Within PET-MAD-S 1.6 (machine-learned potential), Rb2NaZnF6 (Fm-3m) is found to have an isotropic shear modulus μ (Hill approximation) of 22.89 GPa, a VRH Young's modulus of 58.63 GPa, a Poisson's ratio (Voigt–Reuss–Hill average) of 0.281, a polycrystalline P-wave velocity of 4.236 km s⁻¹, a shear sound speed (polycrystalline) of 2.340 km s⁻¹ and a Debye characteristic temperature from elastic data of 316.0 K. Within PBEsol, LuNi4Ga2Al (R-3m) is found to have a lowest Γ-point phonon frequency excluding acoustic modes (imaginary reported as negative) of 90.86 1/cm. Within PBEsol, ZnCd3STe3 (P3m1) is found to have a volume of 30.1 A^3/atom. Within r²SCAN+D3(BJ), 1T-platinum diselenide (P-3m1) (+0.5% uniaxial strain along [11-20]) is found to have a volume of 20.9 A^3/atom. In experiments on unstrained PtSe2 (P-3m1), the volume is 20.18 Å³/atom (diffraction). Within MACE-MPA-0 (machine-learned potential), IrAl2 (Fm-3m) is found to have a bulk modulus B0 of 138 GPa. Cu1 Ga1 Mg1 Te3 (Cm) was studied in PBEsol, where its formation energy from the elements equals -0.40 eV per atom. Within PBEsol, Ba4Zr3TiO12 (P4/mmm) (at 6 GPa) is found to have a volume of 13.7 A^3/atom. NbMo2SiC4 (P3m1) (P3m1 order with 30% unlike pairs) was studied in AM05 (remark: doubtful: it includes the strain energy of another functional's geometry), where its configurational energy relative to the ordered P3m1 structure containing 20% unlike pairs equals 17.40 meV per atom. Cl1 N3 Pb1 (P21/m) was studied in PBEsol, where its volume equals 16.6 A^3/atom. Cr7 Ir1 (P4/mmm) was studied in PBEsol (remark: doubtful), where its elastic stiffness constant C13 equals 159.2 GPa, its elastic stiffness constant C33 equals 380.5 GPa, its elastic stiffness constant C44 equals 115.4 GPa, its highest spin magnetic moment among all atomic sites equals 0.709 μ_B, its Poisson's ratio (Voigt–Reuss–Hill average) equals 0.284 and its polycrystalline P-wave velocity equals 6.413 km s⁻¹. Within HSE06, Ge1 N4 O2 Sn1 Ti8 (Imm2) (-3.6% biaxial strain in the (001) plane) is found to have a DOS within ~0.4 eV of EF of 0.380 states/eV per atom. Within MACE-MPA-0 (machine-learned potential), Cu1 Nd1 Sn3 (I4mm) (remark: not the ground state) is found to have a formation energy from the elements of -0.27 eV per atom. Within r2SCAN, Au1 Sb2 Si4 (C2/m) is found to have a formation energy from the elements of 0.30 eV per atom. rock-salt ZnO (Fm-3m) was studied in rev-vdW-DF2, where its theoretical band gap equals 0.83 eV. In experiments on ZnO (wurtzite, P63mc), the band gap is 3.4 eV (300 K). Within r2SCAN, zircon-type yttrium orthovanadate (-2% biaxial strain in the (100) plane) is found to have a mean in-plane normal stress in the tension-positive convention of -7.473 GPa. Within r2SCAN, FeB-type HfSi (Pnma) is found to have a volume of 16.9 A^3/atom. In experiments on it, the volume is 16.97 Å³/atom (diffraction). I6 In1 Mn1 Sn1 Tl1 (R3) was studied in r2SCAN, where its formation energy from the elements equals -0.77 eV per atom. Pu1 Tl3 (Pm-3m) was studied in PBEsol, where its volume equals 25.7 A^3/atom. Within r2SCAN, ordered Al0.6In0.4N (Immm) is found to have a reciprocal of the direction-averaged inverse hole effective mass of 0.604 mₑ. Al1 Ge3 Mo1 V1 (Cm) was studied in LDA, where its theoretical band gap equals 0.00 eV. Within HSE06@PBE, Cd4 S2 Se1 Te1 (Amm2) (+1.6% biaxial strain in the (100) plane) is found to have a theoretical minimum direct band gap of 0.879 eV. Within MACE-MPA-0 (machine-learned potential), Ge4 Mn1 Ni3 Y2 (P-4m2) (-1.6% biaxial strain in the (001) plane) is found to have an E(ε) − E(0) of 3.259 meV per atom and a mean in-plane normal stress in the tension-positive convention of -2.003 GPa. Within HSE06+D3, C3H12GaN (R3m) (at 4 GPa) is found to have a theoretical band gap of 6.70 eV. Within r2SCAN, Ga2 Pt2 Zn1 (P-3m1) is found to have a bulk modulus B0 of 156 GPa.